DFT results

[r2SCAN+D3] CaF2-type cobalt disilicide: lattice constant a = 5.290 Å; vs lab value: a = 5.364 Å (cubic)
[PBE] tetragonal potassium azide: lattice constant a = 6.208 Å, length of lattice vector c = 7.254 Å; vs lab value: a = 6.1, c = 7.07 Å (F5_2 type)
[SCAN] L12 LuPt₃: lattice constant a = 4.018 Å; vs lab value: a = 4.027 Å (diffraction)
[r2SCAN] hexagonal Pt₂B (P6₃/mmc, #194): lattice constant a = 2.926 Å, length of lattice vector c = 10.344 Å
[BEEF-vdW] orthorhombic Cu₂MgSiS₄ (Pmn2₁, #31): lattice constant a = 7.615 Å, lattice parameter b = 6.519 Å, length of lattice vector c = 6.257 Å; vs lab value: a = 7.563, b = 6.448, c = 6.179 Å (single crystal, single-crystal X-ray diffraction, on the paper's own axes)
[rVV10] orthorhombic Re₂P (Pnma, #62): lattice constant a = 5.610 Å, lattice parameter b = 2.983 Å, length of lattice vector c = 10.213 Å; vs lab value: a = 5.54, b = 2.939, c = 10.04 Å (diffraction, on the paper's own axes)
[vdW-DF3-opt2] trigonal palladium ditelluride (P3̄m1, #164): lattice constant a = 4.070 Å, length of lattice vector c = 5.143 Å; vs lab value: a = 4.037, c = 5.132 Å (merenskyite)
[HSEsol] B1 zirconium nitride: lattice constant a = 4.536 Å; vs lab value: a = 4.578 Å (fcc)
[PBEsol] orthorhombic barium iodide: lattice constant a = 8.759 Å, lattice parameter b = 5.227 Å, length of lattice vector c = 10.570 Å; vs lab value: a = 8.922, b = 5.304, c = 10.695 Å (quoted from Brackett et al., on the paper's own axes)
[r2SCAN] GdB6 (Pm-3m): lattice constant a = 4.100 Å; vs lab value: a = 4.12 Å (D2_1 (CaB6 type))
[RPBE] tetragonal europium(II) tungstate (I4₁/a, #88): lattice constant a = 5.519 Å, length of lattice vector c = 12.235 Å; vs lab value: a = 5.411, c = 11.936 Å (scheelite type)
[r2SCAN+rVV10] orthorhombic europium(III) fluoride: lattice constant a = 6.624 Å, lattice parameter b = 6.990 Å, length of lattice vector c = 4.338 Å; vs lab value: a = 6.623, b = 7.018, c = 4.396 Å (293 K, X-ray diffraction, on the paper's own axes)
[rev-vdW-DF2] GdRu2 (P63/mmc): lattice constant a = 5.237 Å, length of lattice vector c = 8.959 Å; vs lab value: a = 5.271, c = 8.904 Å (MgZn2 type)
[HSEsol] monoclinic aluminum bromide (P2₁/c, #14) (remark: it relaxed far from the starting structure): lattice constant a = 7.323 Å, lattice parameter b = 10.192 Å, length of lattice vector c = 8.617 Å, angle β between lattice vectors a and c = 94.54 degrees
[r2SCAN+D4] L21 Rh₂MnGe: lattice constant a = 6.017 Å; vs lab value: a = 6.04 Å (L2_1 Heusler, X-ray powder diffraction)
[r2SCANh] monoclinic CuHg(SeO₃)₂ (P2₁/c, #14): lattice constant a = 7.551 Å, lattice parameter b = 10.460 Å, length of lattice vector c = 7.487 Å, angle β between lattice vectors a and c = 94.88 degrees
[BEEF-vdW] orthorhombic BiMn₂O₅ (Pbam, #55): lattice constant a = 7.672 Å, lattice parameter b = 8.653 Å, length of lattice vector c = 5.807 Å; vs lab value: a = 7.53, b = 8.528, c = 5.754 Å (orthorhombic Pbam, phase P1 (magnetic ground state), 10 K, synchrotron powder XRD, on the paper's own axes)
[r2SCAN] monoclinic tetrahydroxydiboron (P2₁/c, #14): lattice constant a = 7.404 Å, lattice parameter b = 7.637 Å, length of lattice vector c = 7.079 Å, angle β between lattice vectors a and c = 116.42 degrees
[AM05] klockmannite CuSe (P63/mmc): lattice constant a = 3.965 Å, length of lattice vector c = 17.212 Å; vs lab value: a = 3.94, c = 17.25 Å (klockmannite, approximately B18 type, subcell; superstructure a'=12a)
[PBE0] monoclinic gallium tribromide (P2₁/c, #14): lattice constant a = 9.487 Å, lattice parameter b = 6.343 Å, length of lattice vector c = 11.973 Å, angle β between lattice vectors a and c = 108.36 degrees
[optB88-vdW] galena (PbS) (Fm-3m): lattice constant a = 5.994 Å; vs lab value: a = 5.936 Å (cubic, 299 K)
[optB86b-vdW] L12 TiRh₃: lattice constant a = 3.822 Å; vs lab value: a = 3.845 Å (annealed at 600 to 900 C)
[PBE+D3] hetaerolite (zinc manganite): lattice constant a = 5.709 Å, length of lattice vector c = 9.338 Å; vs lab value: a = 8.087 Å (spinel, face-centred spinel cell)
[RPBE] LuNi2B2C (I4/mmm): lattice constant a = 3.498 Å, length of lattice vector c = 10.639 Å; vs lab value: a = 3.464, c = 10.631 Å (diffraction)
[PBEsol] beta-sodium disulfide (P6₃/mmc, #194): lattice constant a = 4.459 Å, length of lattice vector c = 10.064 Å; vs lab value: a = 4.494, c = 10.228 Å (β, Li2O2 type, X-ray diffraction)
[r2SCAN+D3] rhombohedral Sc₃CrO₆ (R3̄, #148): lattice constant a = 8.748 Å, length of lattice vector c = 10.179 Å; vs lab value: a = 8.82, c = 10.22 Å
[vdW-DF3-opt2] tetragonal LaAgSb₂ (P4/nmm, #129): lattice constant a = 4.415 Å, length of lattice vector c = 10.756 Å; vs lab value: a = 4.39, c = 10.84 Å (tetragonal high-temperature phase)
[AM05] zinc selenide: lattice constant a = 5.654 Å; vs lab value: a = 5.669 Å (300 K)
[PBE+D3] rock-salt RbI (Fm-3m): lattice constant a = 7.322 Å; vs lab value: a = 7.33 Å (rock salt, 298 K)
[HSEsol] CsCl-type ScCu: lattice constant a = 3.228 Å; vs lab value: a = 3.256 Å (CsCl type, 298 K)
[vdW-DF3-opt2] hafnium tin carbide MAX phase: lattice constant a = 3.328 Å, length of lattice vector c = 14.348 Å; vs lab value: a = 3.32, c = 14.388 Å
[rev-vdW-DF2] beta-AgI (P63mc): lattice constant a = 4.617 Å, length of lattice vector c = 7.590 Å; vs lab value: a = 4.58, c = 7.49 Å (wurtzite, 93 K)